MACE-MPA-0+D3(BJ) (machine-learned potential) run on hexagonal ordered In₀.₅Ga₀.₅S in P6̄m2, cell parameters taken from InGaSe₂ (remark: without LO-TO splitting) finished: highest phonon wavenumber at q = 0 (without LO–TO splitting) = 293 cm^-1
PBE run on 3R-CaSi₂, (0001) in-plane biaxial strain of -2.4% (remark: without LO-TO splitting) finished: highest phonon wavenumber at q = 0 (without LO–TO splitting) = 438 cm^-1 [measured: unstrained CaSi2 (layered Zintl phase, R-3m): highest zone-centre phonon 415 cm⁻¹ (powder, Raman spectroscopy)]
PBE run on KLiTe in P4/nmm, +2% biaxial strain in the (001) plane (remark: without LO-TO splitting) finished: highest phonon wavenumber at q = 0 (without LO–TO splitting) = 315 cm^-1
GFN1-xTB (tight binding) run on 2H-WSe2 in P63/mmc (remark: without LO-TO splitting) finished: highest phonon wavenumber at q = 0 (without LO–TO splitting) = 311 cm^-1 [measured: highest zone-centre phonon 310 cm⁻¹ (resonant Raman scattering)]
SevenNet-l3i5 (machine-learned potential) run on monoclinic TiMo₃N₄ in P2/m (remark: without LO-TO splitting) finished: highest phonon wavenumber at q = 0 (without LO–TO splitting) = 534 cm^-1
bond-order (force field) run on zinc-blende GaAs in F-43m, +1.6% uniaxial strain along [110] (remark: without LO-TO splitting) finished: highest phonon wavenumber at q = 0 (without LO–TO splitting) = 303 cm^-1 [measured: unstrained GaAs (F-43m): highest zone-centre phonon 267.5 cm⁻¹ (zone-centre TO phonon)]
SevenNet-0 (machine-learned potential) run on tetragonal SmB₅P in P4mm (remark: without LO-TO splitting) finished: highest phonon wavenumber at q = 0 (without LO–TO splitting) = 1272 cm^-1
PBE run on cubic K₂SiF₆ in Fm3̄m, ε_[001] = +1.6%, uniaxial (remark: without LO-TO splitting) finished: highest phonon wavenumber at q = 0 (without LO–TO splitting) = 700 cm^-1 [measured: unstrained K2SiF6 (cubic, Fm-3m): highest zone-centre phonon 722 cm⁻¹ (powder, infrared and INS)]
PBEsol run on tetragonal HfSnO₄ in P4/mmm (remark: without LO-TO splitting) finished: highest phonon wavenumber at q = 0 (without LO–TO splitting) = 661 cm^-1
PBEsol run on tetragonal Ag₈O₃S in P4̄2m (remark: without LO-TO splitting) finished: highest phonon wavenumber at q = 0 (without LO–TO splitting) = 562 cm^-1
PBEsol run on tetragonal Mg₆N₂PSb in P4/mmm (remark: without LO-TO splitting) finished: highest phonon wavenumber at q = 0 (without LO–TO splitting) = 563 cm^-1
LDA run on InSb (remark: without LO-TO splitting) finished: highest phonon wavenumber at q = 0 (without LO–TO splitting) = 184 cm^-1 [measured: highest zone-centre phonon 179.6 cm⁻¹ (zincblende, 300 K, polarized micro-Raman)]